{"formula": "ZnMn2O4", "sg": "I4_1/amd", "xc": "r2SCAN+U", "formation energy [eV per atom]": -1.97, "measured": "formation enthalpy = -1337 kJ/mol, or -1.9796 eV/atom (hetaerolite, 298.15 K)"}
{"formula": "TlSe-type TlInTe2", "xc": "r2SCAN", "speed of sound for longitudinal waves [km/s]": 2.42, "transverse sound speed c_T [km/s]": 1.37, "Debye characteristic temperature [K]": 139, "measured": "Debye temperature = 148 K (TlSe type)"}
{"formula": "marcasite CrSb2", "xc": "vdW-DF3-opt2", "lattice constant a [Å]": 6.002, "cell parameter along the b axis [Å]": 6.859, "unit cell dimension c [Å]": 3.293, "measured": "a = 6.02 Å (γ oP6, on the paper's own axes)"}
{"formula": "Cs3Bi2I6Cl3", "sg": "P-3m1", "xc": "PBE0", "calculated minimum vertical gap between the valence and conduction bands [eV]": 3.54, "measured": "optical gap = 2.07 eV"}
{"formula": "SrBi2Nb2O9", "sg": "Cmc21", "xc": "r2SCAN", "calculated minimum vertical gap between the valence and conduction bands [eV]": 2.82, "measured": "band gap = 3.43 eV (orthorhombic)"}
{"formula": "CaWO4", "sg": "I4_1/a", "xc": "r2SCAN", "G (polycrystalline average) [GPa]": 38.4, "isotropic Young's modulus [GPa]": 100, "isotropic Poisson's ratio": 0.303, "elastic stiffness c11 [GPa]": 153, "elastic stiffness c12 [GPa]": 66.9, "elastic stiffness c13 [GPa]": 48.3, "measured": "shear modulus = 37 GPa, Young's modulus = 96 GPa, Poisson's ratio = 0.31 (tetragonal, 293 K, Hill average of single-crystal elastic constants), C11 = 150.6 GPa (4.2 K, ultrasound velocities), C12 = 55.4 GPa (single crystal, 293 K), C13 = 50.4 GPa (single crystal, 293 K)"}
{"formula": "GdRh", "sg": "Pm-3m", "xc": "PBE+D3", "magnetic moment per atom [Bohr magnetons per atom]": 3.51, "measured": "GdRh (phase not stated): saturation moment per atom = 3.3 μB (4.2 K)"}
{"formula": "orthorhombic ZnSb", "xc": "r2SCANh", "lattice constant a [Å]": 6.200, "cell parameter along the b axis [Å]": 7.735, "unit cell dimension c [Å]": 8.135, "measured": "a = 6.218, b = 7.741, c = 8.115 Å (diffraction, on the paper's own axes)"}
{"formula": "α-BeCl2", "xc": "B3LYP", "remark": "it relaxed far from the starting structure", "lattice constant a [Å]": 8.987, "cell parameter along the b axis [Å]": 16.434, "unit cell dimension c [Å]": 5.297, "measured": "a = 5.285, b = 9.807, c = 5.227 Å (diffraction, on the paper's own axes)"}
{"formula": "alpha-MgH2", "sg": "P42/mnm", "xc": "OFR2", "lattice constant a [Å]": 4.461, "unit cell dimension c [Å]": 2.973, "measured": "a = 4.517, c = 3.021 Å (rutile, 298 K)"}
{"formula": "RbBO2", "sg": "R-3c", "xc": "PET-OMat (a learned potential that was trained on PBE), at its own relaxed structure and not DFT's", "atomic volume [Å^3/atom]": 17.1, "measured": "volume = 16.12 Å³/atom (293 K, diffraction)"}
{"formula": "Eu", "sg": "Im-3m", "xc": "rVV10", "atomic volume [Å^3/atom]": 39.0}
{"formula": "LaNi12B6", "sg": "Cmc2_1", "xc": "optB86b-vdW", "spin magnetic moment μ_S on the nickel atom [Bohr magnetons]": 0.00}
{"formula": "Pd2TiIn", "sg": "Fm-3m", "xc": "r2SCAN+D4", "atomic volume [Å^3/atom]": 16.3}
{"formula": "SiI4", "sg": "Pa-3", "xc": "rev-vdW-DF2", "lattice constant a [Å]": 11.817, "measured": "a = 11.98 Å (diffraction)"}
{"formula": "Tl2TeBr6", "sg": "P4/mnc", "xc": "r2SCAN", "formation energy [eV per atom]": -0.70}